According to PBE, rock-salt RbBr in Fm-3m has a V/N of 43.2 Å³ per atom. When RbBr (Fm-3m) is measured, the volume is 40.65 Å³/atom (diffraction). According to r2SCAN+U, Ti7F27 in C2/m has a V/N of 14.6 Å³ per atom. At the r²SCAN level, La2Fe2N5 in P4/mmm shows a V/N of 12.4 Å³ per atom. At the r²SCAN level, FeTaO4 in C2/m shows a V/N of 12.8 Å³ per atom. At the r2SCAN+rVV10 level, V(OH)2 in C2/m shows a V/N of 8.0 Å³ per atom. At the r2SCAN+U level, MnFeF6 in P-1 shows a V/N of 12.5 Å³ per atom. According to r2SCAN+rVV10, monoclinic AlNbO4 in C2/m has a V/N of 11.7 Å³ per atom. According to optB86b-vdW, PNH2I4 in P1 has a V/N of 26.9 Å³ per atom.